According to r2SCAN+rVV10, Th7GdLaPb7Cl48 [P1, No. 1] has a volume of 28 Å³/atom.
According to r2SCAN+rVV10, TiIn2HgS6 [I4_1/amd, No. 141] has a volume of 23 Å³/atom.
According to r²SCAN, ReW5MnLa3O24 [P1, No. 1] has a volume of 15 Å³/atom.
At the r²SCAN level, Hf2HTe [P4/nmm, No. 129] shows a volume of 19 Å³/atom.
According to r2SCAN+rVV10, HfSc22EuTe12Se24 [Pmm2, No. 25] has a volume of 27 Å³/atom.
At the r²SCAN level, Pd3Hf [I4/mmm, No. 139] shows a volume of 16 Å³/atom. As measured, Pd3Hf (P63/mmc) has a volume of 15.57 Å³/atom (diffraction).
At the r²SCAN level, cubic Laves phase Os2La (NSP calculation) shows a volume of 19 Å³/atom. Experiment gives Os2La (Fd-3m) a volume of 19.29 Å³/atom (diffraction).
According to r²SCAN, Zr4Be2Al2C7 [P-3m1] has a volume of 12 Å³/atom.
According to r²SCAN, WZr2Sc5N8 [C2/m, No. 12] has a volume of 11 Å³/atom.
At the r²SCAN level, Be2CuP2N5 [C222_1, No. 20] shows a volume of 8 Å³/atom.
According to r²SCAN, Pt9Sc8Ca2 [R-3m, No. 166] has a volume of 19 Å³/atom.
At the r2SCAN+D4 level, hydridosilsesquioxane [R-3, No. 148] shows a volume of 12 Å³/atom. When it is measured, the volume is 12.79 Å³/atom (100 K, diffraction).